Simulation summary

fcc Fe in Fm-3m / r2SCAN+SOC / density of states within about 0.2 eV of the Fermi level 0.800 states/eV per atom / largest spin moment on one atom 2.878 μB / largest orbital moment on one atom, in size 0.045 μB [measured: ordered moment = 0.7 μB (γ (fcc), for Fe, approximate, metastable γ-Fe at low temperature)]
ZrFeZn5 in P4/mmm / PBEsol+SOC / density of states within about 0.2 eV of the Fermi level 0.687 states/eV per atom / largest spin moment on one atom 2.191 μB / largest orbital moment on one atom, in size 0.088 μB
YZn2O6 in P-31m / DFT-PBEsol / volume 12 Å³ per atom
Fe7Ge in I4/mmm / PET-OMat-S (machine-learned potential) (remark: doubtful: the cell is unstable against strain in DFT) / elastic constant C11 95.22 GPa / elastic constant C12 192.2 GPa / elastic constant C13 103.9 GPa / elastic constant C33 153.1 GPa / elastic constant C44 45.70 GPa
Cu6Sn in R-3m / HISS+SOC / calculated band gap 0.0 eV
C4H9NO2Se in P-1 / HSE06+D3 / volume 9 Å³ per atom
C20H10N4O2 in P-1 / rVV10 / mean electron mass 1.91 electron masses
C8H8BrNSe2 in P2_1 / MACE-MPA-0 (machine-learned potential) (remark: doubtful: it includes the strain energy of another functional's geometry) / energy of formation -0.1 eV per atom
monoclinic AgCNS, +2.25% shear deformation between [100] and [010] / DFT-PBEsol (remark: doubtful: it relaxed to a cell whose proportions differ from the given one's by over 8%) / mean electron mass 0.58 electron masses
ordered Si0.3Ge0.7 in I-4m2, +1.6% strain applied along the [100] axis / DFT (r2SCAN) / volume 22 Å³ per atom
Al7P2As3Bi2 in R3m / r2SCAN+rVV10 / density of states within about 0.4 eV of the Fermi level 0.060 states/eV per atom
As2S2Se in R-3m / DFT (LDA) / energy of formation -0.3 eV per atom
B19 WIr, +1.2% strain applied along the [001] axis / DFT-PBEsol / volume 15 Å³ per atom [measured: unstrained WIr (Pmma): volume = 14.78 Å³/atom (diffraction)]
Mn2NiMoO6 in R3, external pressure of 6 GPa / DFT-PBEsol (remark: doubtful) / net moment 0.6 μB per atom
VNiBi in P63/mmc / DFT (r2SCAN) (remark: not the ground state; doubtful) / energy of formation 0.2 eV per atom
MnGe in P6/mmm / HSEsol / density of states within about 0.2 eV of the Fermi level 0.378 states/eV per atom / spin polarisation near the Fermi level -12.80 % / largest spin moment on one atom 3.976 μB [measured: MnGe (B20 cubic, P213): ordered moment = 1.83 μB (for Mn, 10 K, neutron powder diffraction)]
CrMnSe4 in C2/m / DFT-PBEsol (remark: doubtful: it includes the strain energy of another functional's geometry) / energy of formation -0.5 eV per atom
WMoIrCu in Pmm2 / DFT-PBEsol / energy of formation 0.0 eV per atom
TiPd2O6 in P-31m / hybrid DFT (HSE06) / density 6.456 g/cm³ / mean distance to the nearest neighbour 1.971 Å / lattice constant a 4.990 Å / lattice constant c 4.255 Å / mean distance from the Ti site to its 6 nearest neighbours 1.976 Å
YPd2Al in P6_3/mmc / r2SCAN+SOC / density of states within about 0.2 eV of the Fermi level 0.550 states/eV per atom
Zr2ScRh3 in Immm / PET-OMat-S (machine-learned potential) / shear modulus (Hill average) 48.64 GPa / Young's modulus (Hill average) 131.8 GPa / Poisson's ratio (Hill average) 0.355 / longitudinal speed of sound in a polycrystal 5.101 km/s / transverse speed of sound in a polycrystal 2.421 km/s / elastic Debye temperature 310.1 K
ScTaMoIr in F-43m / DFT (r2SCAN) / elastic constant C44 77.95 GPa / Poisson's ratio (Hill average) 0.311 / longitudinal speed of sound in a polycrystal 5.047 km/s / transverse speed of sound in a polycrystal 2.644 km/s / elastic Debye temperature 345.9 K
H4SnNBr3 in R3 / PBEsol+D3(BJ) (remark: doubtful: it relaxed to a cell whose proportions differ from the given one's by over 8%) / volume 20 Å³ per atom
Fr2PdF6 in Fm-3m / PET-MAD-S 1.6 (machine-learned potential) / volume 20 Å³ per atom
La3HfN2 in I4/mmm / M06-SX / density of states within about 0.2 eV of the Fermi level 0.568 states/eV per atom
Mg3ZnPb2S4Se2 in P1, ε_biax = +1.5% in the (001) plane / hybrid DFT (HSE06) / volume 27 Å³ per atom
MgCd2Zn3S6 in P3m1 / hybrid DFT (HSE06) / mean electron mass 0.20 electron masses
Ti3Cr2 in R-3m / DFT (LDA) (remark: doubtful: it includes the strain energy of another functional's geometry) / energy of formation 0.0 eV per atom
La3Cu4Al4 in I-43m / SevenNet-l3i5 (machine-learned potential) / volume 21 Å³ per atom
MoPd8 in I4/mmm / MACE-MPA-0 (machine-learned potential) / shear modulus (Hill average) 66.32 GPa / Young's modulus (Hill average) 176.4 GPa / elastic constant C11 282.5 GPa / elastic constant C12 87.22 GPa / elastic constant C13 147.9 GPa / elastic constant C33 226.7 GPa
Ag3P11 in Cm, ε_biax = -2% in the (100) plane / DFT (r2SCAN) / onset of strong absorption (10 per μm) 1.921 eV / reflectance at 589 nm 37.92 % / refractive index at 589 nm 4.086 / extinction coefficient at 589 nm 0.679 / refractive index at 193 nm 1.858 / extinction coefficient at 193 nm 2.232
C19Cr2Fe3O19Sb2 in P-1 / r2SCAN+rVV10 (remark: doubtful) / hole mass (harmonic mean over directions) 4.055 m_e